Calculated properties

crystal & symmetry & method & remark & volume [Å³/atom] & expt. \\
\hline
rutile tin dioxide & P42/mnm & DFT-PBEsol & - & 12.1 & volume = 11.92 Å³/atom (diffraction) \\
cubic NbTiSrBaO6 & F-43m & DFT-PBEsol & - & 12.8 & - \\
monoclinic Bi2Sb2S3Te3 & Cm & PET-OMat-S+D3(BJ) (machine-learned potential) & - & 28.7 & - \\
orthorhombic Al2Ga3P4As & Imm2 & DFT-PBE & - & 21.4 & - \\
trigonal MoWReO9 & P3m1 & DFT-PBEsol & - & 13.6 & - \\
cubic WNiSrBaO6 & F-43m & DFT-PBE & - & 13.1 & - \\
beta-gallium(III) oxide & - & PET-OMat-S+D3(BJ) (machine-learned potential) & - & 10.8 & volume = 10.44 Å³/atom (273 K, diffraction) \\
face-centered cubic gold & - & DFT-PBEsol & - & 17.3 & volume = 16.88 Å³/atom (293 K, diffraction) \\
Ge18SnC5 & P31m & SevenNet-l3i5 (machine-learned potential) & doubtful: it relaxed to a cell whose proportions differ from the given one's by over 8% & 18.5 & - \\
Ca3La3CdPb & R-3m & SevenNet-l3i5 (machine-learned potential) & - & 33.3 & - \\
trigonal WCs4SeO6 & P3 & DFT (LDA) & - & 24.5 & - \\
tetragonal WMoO6 & P4mm & DFT-r2SCAN & - & 14.0 & - \\